Calculations on chalcopyrite AgAlSe2 [I-42d] with DFT-PBEsol yield a volume of 24.1 Å³ per atom. In the lab, it shows a volume of 23.83 Å³/atom (diffraction).
Calculations on L12 Pd3V (+2.25% uniaxial strain along [111]) with DFT-r2SCAN (remark: not the ground state) yield a volume of 14.8 Å³ per atom. Experimentally, unstrained Pd3V (I4/mmm) has a volume of 14.34 Å³/atom (diffraction).
With HSE12, we obtain for Al3InN5Sc [R3m, No. 160] a volume of 12.1 Å³ per atom.
Calculations on GeSn [F-43m, No. 216] with DFT-HSE06 yield a volume of 28.8 Å³ per atom.
With PET-MAD-S 1.6 (machine-learned potential), we obtain for LiBrF6 [R-3m] a volume of 16.2 Å³ per atom.
Calculations on CoNi3Si8 [Pm-3m, No. 221] (-2.25% uniaxial strain along [110]) with BEEF-vdW yield a volume of 13.1 Å³ per atom.
Calculations on Ag3Ir [Cmmm, No. 65] with DFT-r2SCAN yield a volume of 16.3 Å³ per atom.
With DFT-PBEsol, we obtain for O8Pb3Si [Immm, No. 71] a volume of 12.5 Å³ per atom.